We ran GGA-PBE on L10 PtZn (+2% biaxial strain in the (001) plane, other dimensions held) and found that its DOS within ~0.2 eV of E_F is 0.226 states/eV per atom, its average electron speed at the Fermi level is 10.59 10⁵ m/s, its E_strained − E_unstrained is 12.23 meV/atom and its mean in-plane stress (negative in compression) is 6.716 GPa.

We ran PET-OMat-S (machine-learned potential) on TaAg2 (space group I4/mmm) (at 9 GPa) and found that its mean atomic volume is 16.6 Å³/atom.

We ran MACE-MPA-0 (machine-learned potential) on Mg2TiGeO6 (space group R3) (+1.6% uniaxial strain along [0001], other dimensions held) and found that its E_strained − E_unstrained is 2.016 meV/atom and its axial stress under uniaxial loading (tensile positive) is 3.892 GPa.

We ran r²SCAN on KScZr2O6 (space group Amm2) and found that its calculated E_gap is 3.90 eV.

We ran LDA on PbSn (space group R-3m) (+1.5% biaxial strain in the (10-10) plane) and found that its lowest ω_opt(Γ) (< 0 if imaginary) is 27.69 1/cm.

When cubic KCaF3 is calculated with LDA, the Voigt–Reuss–Hill shear modulus is 28.77 GPa, the modulus of elasticity (Hill average) is 74.90 GPa, the C11 is 146.8 GPa, the C12 is 21.11 GPa and the C44 is 16.01 GPa.

When YLuCl6 (space group P-6) is calculated with GGA-PBEsol (remark: doubtful), the directional harmonic mean hole mass ⟨1/m_h*⟩⁻¹ is 1.164 mₑ.

We ran GGA-PBEsol on rock-salt ZrN (-2.4% uniaxial strain along [110]) and found that its DOS within ~0.2 eV of E_F is 0.317 states/eV per atom, its average electron speed at the Fermi level is 10.32 10⁵ m/s, its E_strained − E_unstrained is 7.036 meV/atom and its axial stress under uniaxial loading (tensile positive) is -8.266 GPa.

We ran PBE+D4 on SrO (space group P4/nmm) and found that its mean atomic volume is 17.5 Å³/atom. In the lab, SrO (Fm-3m) shows a volume of 17.01 Å³/atom (diffraction).

We ran LDA on Re2MoO9 (space group Cmmm) (at 9 GPa) and found that its calculated E_gap is 0.00 eV.

When MgSc2O4 (space group Fd-3m) is calculated with GGA-PBE, the CBM effective mass is 0.90 mₑ.

We ran GGA-PBE on high quartz (SiO2) (-3.6% biaxial strain in the (11-20) plane) (remark: doubtful) and found that its directional harmonic mean hole mass ⟨1/m_h*⟩⁻¹ is 2.519 mₑ.

When ordered Hf0.5ZrTi0.5N (space group Amm2) is calculated with GGA-PBEsol, the calculated E_gap is 0.00 eV.

We ran PET-OMat-S (machine-learned potential) on HfSiC2 (space group P63mc) and found that its C44 is 27.36 GPa.

When Mn3Fe5 (space group Cmm2) is calculated with LDA, the total magnetic moment per atom is 1.50 μB per atom.

We ran PET-OMat-S (machine-learned potential) on ordered Zr0.5Ti0.5O2 (space group C2/m) (+1.5% biaxial strain in the (010) plane) and found that its lowest ω_opt(Γ) (< 0 if imaginary) is 93.85 1/cm.